double perovskite Ba2NaO6I
functional: r2SCAN meta-GGA
remark: without LO-TO splitting
top zone-centre optical mode: 721 cm⁻¹
observed: highest zone-centre phonon = 713 cm⁻¹ (powder, Raman)

alpha-FeBiO3
functional: r2SCAN meta-GGA
theoretical VBM–CBM gap: 1.93 eV

ordered SnS0.5Se1.5 (#12)
functional: PET-MAD-S 1.6+D3(BJ) (machine-learned potential)
lowest zone-center optical phonon frequency (negative if imaginary): 42.04 cm⁻¹

Sb2Se2S (C2/m)
functional: DFT-LDA
highest Γ-point phonon frequency of the simulation cell: 219.9 cm⁻¹

NaTl3Br4 (Cmmm), +2% uniaxial strain along [010]
functional: r2SCAN meta-GGA
theoretical lowest direct bandgap: 2.450 eV

1T-HfS2 (#164), at 2 GPa
functional: DD-PBE0
theoretical lowest direct bandgap: 2.415 eV

ordered Ga0.6In0.4As0.8Sb0.2 (#160)
functional: DFT (PBEsol)
volume: 26.0 A^3/atom

15R-SiC (R3m), at 15 GPa
functional: HSE06 hybrid DFT
theoretical VBM–CBM gap: 2.87 eV
observed: SiC (15R, R3m) at ambient pressure: band gap = 3.02 eV (0 K)

orthorhombic perovskite InYO3
functional: DD-r²SCANH
theoretical VBM–CBM gap: 5.33 eV
observed: InYO3 (P63cm): band gap = 3.8 eV (powder, diffuse reflectance edge)

La3YPd4O10 (Pm)
functional: DD-RSH-CAM+SOC
theoretical VBM–CBM gap: 3.90 eV

Cd2PbS3 (#44), +4.5% uniaxial strain along [001], other dimensions held
functional: DFT (PBEsol)
static relative permittivity: 11.4

RhIr3Fe (#8)
functional: HSE06 hybrid DFT
remark: not the ground state
E_form: -0.15 eV atom⁻¹